DFT results

cotunnite HfO2 [Pnma] / r²SCAN / κ_lat along the a axis at 300 K from the phonon Boltzmann equation in r2SCAN 7.97 W m-1 K-1 / lattice thermal conductivity along the b axis at 300 K (BTE, r2SCAN) 8.72 W m-1 K-1 / κ_L along c at 300 K (r2SCAN-BTE) 6.24 W m-1 K-1 / thermal-conductivity-weighted median phonon mean free path at 300 K from r2SCAN BTE calculations 10.3 nm / direction-averaged phonon thermal conductivity of the isotopically pure crystal at 300 K from the Boltzmann transport equation with r2SCAN 7.67 W m-1 K-1 / four-phonon (4ph) share of scattering among the phonons responsible for heat transport at 300 K from the Peierls–Boltzmann equation in r2SCAN 10.0 %; vs lab value: HfO2 (monoclinic, P21/c): thermal conductivity = 1.14 W/(m K); HfO2 (phase not stated): thermal conductivity = 1.1 W/(m K) (298 K)
Se1 Sn1 Y2 [No. 141] / r²SCAN (remark: without scattering by electrons; metallic, and in good metals electrons carry most of the heat; the lattice part leaves out scattering by electrons, so may be too high) / κ_lat along the a axis at 300 K from the phonon Boltzmann equation in r2SCAN 13.39 W m-1 K-1 / lattice thermal conductivity along the b axis at 300 K (BTE, r2SCAN) 13.39 W m-1 K-1 / κ_L along c at 300 K (r2SCAN-BTE) 8.28 W m-1 K-1 / direction-averaged phonon thermal conductivity of the isotopically pure crystal at 300 K from the Boltzmann transport equation with r2SCAN 12.12 W m-1 K-1 / r2SCAN-BTE phonon thermal conductivity at 300 K, maximised over all directions 13.39 W m-1 K-1
2H-WSe2 [P63/mmc] / r2SCAN+D4 / κ_lat along the a axis at 300 K from the phonon Boltzmann equation in r2SCAN 56.72 W m-1 K-1 / lattice thermal conductivity along the b axis at 300 K (BTE, r2SCAN) 56.72 W m-1 K-1 / κ_L along c at 300 K (r2SCAN-BTE) 2.20 W m-1 K-1 / four-phonon (4ph) share of scattering among the phonons responsible for heat transport at 300 K from the Peierls–Boltzmann equation in r2SCAN 3.0 % / thermal-conductivity-weighted median phonon mean free path at 300 K from r2SCAN BTE calculations 147.4 nm / direction-averaged phonon thermal conductivity of the isotopically pure crystal at 300 K from the Boltzmann transport equation with r2SCAN 41.42 W m-1 K-1; vs lab value: thermal conductivity = 40 W/(m K) (in the basal plane, 295 K, time-domain thermoreflectance), thermal conductivity = 2 W/(m K) (along c, bulk)
Cu2 Mg1 Se3 Si1 Te1 [No. 8] / r²SCAN / κ_lat along the a axis at 300 K from the phonon Boltzmann equation in r2SCAN 4.21 W m-1 K-1 / lattice thermal conductivity along the b axis at 300 K (BTE, r2SCAN) 4.72 W m-1 K-1 / κ_L along c at 300 K (r2SCAN-BTE) 4.08 W m-1 K-1 / thermal-conductivity-weighted median phonon mean free path at 300 K from r2SCAN BTE calculations 142.6 nm / direction-averaged phonon thermal conductivity of the isotopically pure crystal at 300 K from the Boltzmann transport equation with r2SCAN 4.39 W m-1 K-1 / r2SCAN four-phonon scattering fraction for heat-carrying modes at 300 K 14.5 %